DFT results

Within r²SCAN+D3(BJ), a neutral platinum vacancy defect (next to 6 S) in PtSeS (space group P3m1) (supercell size: 36 atoms) is found to have an average outward relaxation of the first-neighbor shell around the defect of 0.123 Å and a largest host-atom relaxation distance of 0.388 Å.
Within rSCAN, Sr2HfSnO6 (space group I4/m) is found to have a V/N of 13.4 A^3/atom.
Within PBE0, In6As2PSb3 (space group P31m) (remark: doubtful: it includes the strain energy of another functional's geometry) is found to have a formation energy referenced to the P3m1 phases of In2PSb and In2AsSb of -0.895 meV per atom.
Al4As2PSb (space group Pm) was studied in GFN1-xTB (tight binding), where its V/N equals 22.3 A^3/atom.
Within MS2, the (10-11) surface of GaAlO3 (space group R-3) (8.1 Å film) is found to have a calculated smallest direct gap of 3.161 eV. In experiments on GaAlO3 (alloy, R-3c), the band gap is 6.45 eV (film, XPS energy-loss onset).
Within B3LYP, a Sr2ZrTiO6(100) slab (space group I4/m) (11.2 Å slab) is found to have an E_vac − E_CBM of 2.38 eV.
A sheet of HfSSe was studied in PBE, where its calculated E_g equals 0.84 eV.
Ba2ZrTiO6 (space group P4mm) was studied in MACE-MPA-0 (machine-learned potential), where its E_f equals -3.30 eV per atom.
Within PBE, a neutral Al-on-Mo antisite in A15 Mo3Al (space group Pm-3n) (32-atom cell) is found to have a D(E) averaged from about 0.4 eV below to about 0.4 eV above E_F of 0.517 states/eV per atom.
Within PET-OMat-S (machine-learned potential), Y2Sc2Si3 (space group P-6m2) is found to have an E_f of -0.39 eV per atom.
Within PBE, A15 Nb3Sn (space group Pm-3n) is found to have an a of 5.310 Å, a crystallographic density D_x of 8.813 g/cm3, an average nearest-neighbor distance ⟨d_NN⟩ of 2.734 Å and an average nearest-neighbor distance around Sn (CN = 12) of 2.969 Å. In the lab, it shows a = 5.289 Å (A15, stoichiometric composition) and a density of 8.92 g/cm³.
A neutral gallium-on-indium antisite defect in KIn2Ga2 (space group I4/mmm) (25-site supercell, all Δμ = 0 relative to the elemental phases) was studied in PBE (remark: doubtful: it includes the strain energy of another functional's geometry), where its energy of formation equals -0.09 eV.
a Hf2Cd(001) slab (space group I4/mmm) (13.7 Å slab) was studied in LDA, where its D(E) averaged from about 0.2 eV below to about 0.2 eV above E_F equals 1.173 states/eV per atom.
Within MACE-MPA-0 (machine-learned potential), a vacancy-ordered double perovskite Cs2ZrI6(111) slab (20.0 Å slab) is found to have a specific surface energy of 0.02 J/m².
TiW4 (space group C2/m) was studied in MACE-MPA-0 (machine-learned potential), where its V/N equals 16.1 A^3/atom.
InN (space group F-43m) was studied in PBE (remark: doubtful), where its modulus of rigidity (Hill average) equals 49.63 GPa, its Hill-averaged Young's modulus equals 130.9 GPa, its C11 equals 155.9 GPa, its C12 equals 102.9 GPa, its C44 equals 75.41 GPa and its VRH Poisson's ratio equals 0.319.
A (101)-oriented slab of AgIn2 (~9 Å thick) was studied in PBE+D3(BJ) (remark: doubtful), where its D(E) averaged from about 0.2 eV below to about 0.2 eV above E_F equals 0.390 states/eV per atom.
Within HSE06@PBE, a 2D slab of Sb4SSeTe4 (space group Pm) (N = 2 layers) (remark: doubtful) is found to have an E_vac − E_CBM of 4.91 eV.
Within TPSS, OsSbS (space group P2_1/c) is found to have a calculated smallest direct gap of 1.378 eV. Experimentally, it has a band gap of 1.2 eV (powder, 300 K, handbook value).
a Ruddlesden-Popper Ba2PbO4(001) slab (13.4 Å slab) was studied in HSE06@PBE, where its calculated smallest direct gap equals 2.756 eV.
an ordered Si0.5Ge0.5(10-10) slab (space group R-3m) (H-passivated thin film, t = 6.9 Å) was studied in r2SCAN, where its ionisation energy equals 5.03 eV.
The (001) surface of alpha-MoSi2 (space group I4/mmm) (11.7 Å film) was studied in LDA, where its average nearest-neighbor distance ⟨d_NN⟩ equals 2.527 Å, its film thickness t from the outermost nuclear positions equals 10.14 Å and its min. internuclear distance equals 2.480 Å.
A substitutional copper impurity at the magnesium site (8-fold site) in ordered LiMg0.75Cd0.25 (space group R-3m) (1 in every 12 substituted) was studied in MACE-MPA-0 (machine-learned potential), where its substitutional energy equals 0.33 eV.
Within EAM (force field), bcc Fe (space group Im-3m) is found to have a V/N of 11.8 A^3/atom. Measurements on it find a volume of 11.73 Å³/atom (diffraction).
an In2NP(11-20) slab (space group R3m) (7.6 Å slab) was studied in r2SCAN, where its E_vac − E_CBM equals 4.52 eV.
TiSiN2O (space group Cc) was studied in PBE, where its Debye temperature from elastic wave velocities equals 556.8 K.
Sc3Al2N5 (space group C2/m) was studied in PBEsol, where its a equals 10.09 Å, its b-axis lattice constant equals 3.048 Å and its unit-cell parameter c equals 7.494 Å.
a BiCuSeO(100) slab (space group P4/nmm) (5.9 Å slab) was studied in PBEsol, where its workfunction equals 4.06 eV.
a beta-Si3N4(0001) slab (5.8 Å slab) was studied in PBE+D3(BJ), where its E_vac − E_CBM equals 3.91 eV. In the lab, Si3N4 (amorphous) shows an electron affinity of 2.1 eV.
A neutral tungsten vacancy defect (next to 6 Te) in WSTe (space group P-6m2) (in-plane strain: -1.2% biaxial, plane: (0001), cell size: 24 atoms, μ_i = μ_i(pure element)) was studied in PBE+D3(BJ) (remark: doubtful), where its energy of formation equals 2.09 eV.
Within PBEsol, a BaRh2AsP(100) slab (space group I4mm) (5.9 Å slab) is found to have an average nearest-neighbor distance ⟨d_NN⟩ of 2.511 Å, a film thickness t from the outermost nuclear positions of 4.441 Å and a min. internuclear distance of 2.229 Å.
a K4ZnP2(11-20) slab (space group R-3m) (5.7 Å slab) was studied in LDA, where its E_vac − E_CBM equals 1.77 eV.